Computed values

- Co3 Ge2 Si1 Ti3 (P6̄): WC density of states within about 0.4 eV of the Fermi level 0.769 states/eV per atom, spin polarisation near the Fermi level 2.69 %, largest spin moment on one atom 0.145 μB
- Ga3 O8 Sc1 Zn2 (R3̄m): DFT (PBE) calculated band gap 2.4 eV
- CaF2 (Fm-3m), S substituting for F, 1 in 32: DFT (PBEsol) lattice constant a 5.480 Å, mean distance from the doped site to its 4 nearest neighbours 2.628 Å, change in volume per atom 3.336 %
- (112̄0) Mg1 Sb2 Zr1 surface (R3̄m), 4.0 Å thick film: DFT (PBE) surface energy 0.6 J/m²
- Ba2 Bi1 O6 Pb1 (C2/m): DFT (PBE) calculated band gap 0.0 eV
- (100) ordered Ga₀.₅Al₀.₅N surface (Pmn2₁), 6.3 Å thick film: DFT (PBE) electron affinity 3.6 eV
- Fe2PtPd (Pmmm), (110) surface, 4.4 Å film: DFT (PBE) calculated band gap 0.0 eV
- (112̄0) rhombohedral lithium niobate surface (R3c), 10.1 Å thick film: DFT (PBE) electron affinity 3.8 eV [experimental value: LiNbO3 (R3c): electron affinity 1.5 eV]
- (101̄0) 2H-gallium antimonide surface, 15.2 Å thick film: DFT (PBE) surface energy 0.4 J/m²
- Mo₃Si (trimolybdenum silicide) (Fm3̄m), substitutional Ga impurity at the Si site, 1 of 8 replaced: DFT (PBE) substitution energy 0.7 eV
- (112̄0) ordered Cd₀.₅Zn₀.₅S surface (P3m1), 5.9 Å thick film: HSE06@PBE ionization potential 6.9 eV
- (112̄0) 2H-copper scandium oxide surface, 6.4 Å thick film: rigid-ion Morse (force field) surface energy 1.1 J/m²
- ordered W₀.₅Mo₀.₅O₃ (Pmn2₁): DFT (PBE) (remark: doubtful: it includes the strain energy of another functional's geometry) energy of formation -2.0 eV per atom
- (100) Al4 B1 Sb5 surface (Imm2), 6.3 Å thick film: DFT (PBEsol) mean distance to the nearest neighbour 2.504 Å, distance between the film's outermost nuclei 4.995 Å, shortest distance between two atoms 2.248 Å
- AlSb (aluminum antimonide) (I4̄m2), (100) surface plane, 16.3 Å thick film: DFT (PBEsol) surface energy 0.5 J/m²
- CdI2-type platinum diselenide, 2D sheet, 2-layer-thick film: r2SCAN+SOC calculated band gap 0.4 eV [experimental value: PtSe2 (1T monolayer, P-3m1): band gap 1.79 eV (monolayer, film, scanning tunneling spectroscopy)]
- (001) Re1 S1 Te1 surface (F4̄3m), 15.1 Å thick film: DFT (PBEsol) mean distance to the nearest neighbour 2.461 Å, distance between the film's outermost nuclei 13.19 Å, shortest distance between two atoms 2.269 Å
- ordered InSe₀.₅S₀.₅ (R3m): PBE+D3(BJ) (remark: without LO-TO splitting) top optical phonon 264 cm⁻¹
- ZnGeN₂ (zinc germanium nitride) (R3m), (112̄0) surface plane, 6.4 Å thick film: DFT-LDA ionization potential 6.0 eV
- N2 O3 Rb2 S2 Se1 (Pm): DFT-LDA (remark: doubtful: it includes the strain energy of another functional's geometry) energy of mixing from Rb2N2O3S3 and Rb2N2O3Se3 in the Pm structure 15.55 meV/atom
- (010) Co1 Ge2 Ni1 surface (Pmc2₁), 11.9 Å thick film: DFT (PBE) mean distance to the nearest neighbour 2.330 Å, distance between the film's outermost nuclei 10.48 Å, shortest distance between two atoms 2.295 Å
- NaCl-type thallium bromide, neutral H interstitial, 32-atom simulation cell: DFT (PBE) net spin moment of the cell 1 μB, largest spin moment on one atom 0.117 μB
- Cu2 La1 Si2 (I4/mmm): r2SCAN meta-GGA density of states within about 0.2 eV of the Fermi level 0.267 states/eV per atom
- (010) Al2 As5 Ga2 In1 surface (Cm), 8.2 Å thick film: DFT (PBE) surface energy 0.6 J/m²
- wurtzite aluminum phosphide, substitutional Pb impurity at the Al site, 1 of 18 replaced: DFT (PBE) calculated widest gap near the Fermi level 0.958 eV, calculated gap between filled and empty levels 0.000 eV [experimental value: undoped AlP (F-43m): band gap 2.42 eV (298 K)]
- ordered GeSe₀.₂₅S₀.₇₅ (R3m): DFT-LDA (remark: doubtful: it includes the strain energy of another functional's geometry) energy of mixing from GeSe and GeS in the R3m structure 8.953 meV/atom
- Al2 Ga1 (P3̄m1): DFT (PBEsol) lattice constant a 2.883 Å, lattice constant c 6.940 Å
- w-aluminum nitride, neutral Al vacancy defect, 48-atom simulation cell: r2SCAN meta-GGA net spin moment of the cell 3 μB, largest spin moment on one atom 0.484 μB
- Cu3 In1 O2 (R3̄m): PBE+D3 (remark: doubtful: it includes the strain energy of another functional's geometry) energy of formation -0.4 eV per atom
- Au1 Cu1 Sn1, slab model of the (001) surface, ~13 Å thick ({001} of the parent tetragonal lattice): DFT (PBE) work function 4.5 eV
- ZrNb2CN2 (Immm), (010) surface, 4.5 Å film: r2SCAN meta-GGA density of states within about 0.2 eV of the Fermi level 0.420 states/eV per atom
- RhPd2 (P-3m1): DFT (PBEsol) volume 14 Å³ per atom